Simulation summary

W<sub>2</sub>Mo<sub>4</sub>C<sub>3</sub>Si<sub>3</sub> (P321, trigonal) by SCAN → N(E) within ~0.4 eV of E<sub>F</sub> 0.415 states/eV per atom
HfCaO<sub>2</sub>F<sub>2</sub>(11-20) surface (R3m, rhombohedral), film thickness 7.4 Å by DFT (PBEsol) → mean NN distance 2.068 Å, film thickness t from the outermost nuclear positions 6.364 Å, minimum nearest-neighbour distance 1.938 Å
A15 AlNb<sub>3</sub> (Pm-3n, cubic) by DFT (r2SCAN) → length of lattice vector a 5.179 Å, crystal density 7.309 g/cm^3, mean NN distance 2.666 Å, average bond length from Al to its 12 closest atoms 2.895 Å; vs experimental value: a = 5.187 Å (experimental column of Table I), density = 7.272 g/cm³ (X-ray)
Bi<sub>4</sub>PO<sub>4</sub>Cl(010) surface (C2/m, monoclinic), film thickness 3.8 Å by vdW-DF-C09 → VBM depth below vacuum 4.24 eV